{"compound": "ordered In0.25Ga0.25Al0.5As0.5Sb0.5", "space_group": "Pm", "system": "+1.2% biaxial strain in the (001) plane", "method": "r2SCAN", "calculated band gap [eV]": 0.00}
{"compound": "ordered Hf0.5Zr0.5O2", "space_group": "P21", "system": "+0.8% biaxial strain in the (100) plane", "method": "revPBE", "electron effective mass [m_e]": 1.45}
{"compound": "Ga2AlSb3", "space_group": "I-4m2", "system": "-2% biaxial strain in the (001) plane", "method": "PBEsol", "calculated smallest direct gap [eV]": 0.450}
{"compound": "ordered PbHf0.5Ti0.5O3", "space_group": "P4mm", "method": "PBEsol", "calculated smallest direct gap [eV]": 2.720}
{"compound": "Ti2Si3C3Sn2", "space_group": "R3m", "method": "LDA", "lattice constant a [Å]": 3.129, "lattice constant c [Å]": 52.86, "density [g/cm³]": 5.040, "mean distance to the nearest neighbour [Å]": 2.121}
{"compound": "Ta2WNbP4", "space_group": "P3m1", "method": "SevenNet-l3i5 (machine-learned potential)", "lowest optical phonon at the zone centre (negative if imaginary) [cm⁻¹]": 86.64}
{"compound": "Cs2RbTaO8", "space_group": "I-42m", "system": "+3% biaxial strain in the (001) plane", "method": "PBE", "electron effective mass [m_e]": 1.20}
{"compound": "ordered In0.5Ga0.5S", "space_group": "P-3m1", "method": "PBE", "hole mass (harmonic mean over directions) [m_e]": 0.316}
{"compound": "NaLiAl2O4", "space_group": "Pc", "method": "MACE-MPA-0 (machine-learned potential)", "volume [Å³/atom]": 11.9}
{"compound": "BiPd", "space_group": "P21/c", "method": "PET-MAD-S 1.6 (machine-learned potential)", "volume [Å³/atom]": 21.5, "lab value": "BiPd (P63/mmc): volume 22.04 Å³/atom (diffraction)"}
{"compound": "TiMo6Al", "space_group": "Pm-3", "system": "+3% uniaxial strain along [111], other dimensions held", "method": "RPBE", "density of states within about 0.2 eV of the Fermi level [states/eV per atom]": 0.774, "energy relative to the unstrained cell [meV/atom]": 12.81, "uniaxial stress, positive in tension [GPa]": 8.186}
{"compound": "Y3ScCu4", "space_group": "Im-3m", "method": "LDA", "calculated band gap [eV]": 0.00}
{"compound": "TiSiO4", "space_group": "P63mc", "method": "LDA+U", "volume [Å³/atom]": 20.6}
{"compound": "HfTa2NbO8", "space_group": "Imm2", "system": "-0.8% biaxial strain in the (100) plane", "method": "MACE-MPA-0 (machine-learned potential)", "volume [Å³/atom]": 12.2}
{"compound": "MnCoPtPd", "space_group": "Pmm2", "method": "PBEsol", "magnetic moment [μB/atom]": 0.00}
{"compound": "Hf4CN3", "space_group": "I4/mmm", "system": "at 16 GPa", "method": "PBEsol", "calculated band gap [eV]": 0.00}
{"compound": "InCrO3", "space_group": "R3c", "method": "PBEsol", "remark": "doubtful: it includes the strain energy of another functional's geometry", "formation energy [eV/atom]": -1.75}
{"compound": "Ti", "space_group": "Fm-3m", "method": "EAM (force field)", "volume [Å³/atom]": 17.9, "lab value": "Ti (P63/mmc): volume 17.64 Å³/atom (diffraction)"}
{"compound": "Pt3Se4Te2", "space_group": "P3m1", "method": "LAK", "calculated band gap [eV]": 0.00}
{"compound": "Zn3SeTe2", "space_group": "Cmc21", "method": "PBE+D3", "formation energy [eV/atom]": -0.39}
{"compound": "Pt3RhAl4", "space_group": "R3", "method": "LDA", "density of states within about 0.2 eV of the Fermi level [states/eV per atom]": 0.449}
{"compound": "Mg2AsBr", "space_group": "R3m", "system": "at 4 GPa", "method": "PBE", "change in volume [%]": -12.77}
{"compound": "Ta2CuAl", "space_group": "Pmmm", "method": "PET-OMat-S (machine-learned potential)", "formation energy [eV/atom]": -0.07}
{"compound": "Zn2NCl", "space_group": "P3m1", "method": "PBE+D3(BJ)", "volume [Å³/atom]": 16.6}
{"compound": "Mo2Zr2C3N", "space_group": "R-3m", "method": "PBEsol", "formation energy [eV/atom]": -0.53}
{"compound": "Mn3CoSi4", "space_group": "R3", "method": "r2SCAN", "density of states within about 0.2 eV of the Fermi level [states/eV per atom]": 0.438, "spin polarisation near the Fermi level [%]": -42.19, "largest spin moment on one atom [μB]": 2.339}
{"compound": "Co2FeMg", "space_group": "P4/mmm", "method": "MACE-MPA-0 (machine-learned potential)", "formation energy [eV/atom]": 0.04}
{"compound": "CoPdSi4", "space_group": "R-3m", "method": "r2SCAN", "density of states within about 0.4 eV of the Fermi level [states/eV per atom]": 0.213}
{"compound": "Si3CGe2", "space_group": "P3m1", "system": "+2.25% biaxial strain in the (0001) plane, other dimensions held", "method": "PET-OMat-S (machine-learned potential)", "energy relative to the unstrained cell [meV/atom]": 10.85, "mean in-plane stress, positive in tension [GPa]": 4.117}
{"compound": "GaVO4", "space_group": "Cmmm", "method": "HSEsol", "calculated smallest direct gap [eV]": 1.693}
{"compound": "FeNbO4", "space_group": "Cmcm", "method": "MACE-MPA-0 (machine-learned potential)", "remark": "without LO-TO splitting", "highest zone-center phonon [cm-1]": 845, "lab value": "FeNbO4 (monoclinic, ordered wolframite type, P2/c): highest zone-centre phonon 818 cm⁻¹ (powder, Raman)"}
{"compound": "CaSe3", "space_group": "Pmm2", "method": "SevenNet-0 (machine-learned potential)", "remark": "without LO-TO splitting", "highest zone-center phonon [cm-1]": 223}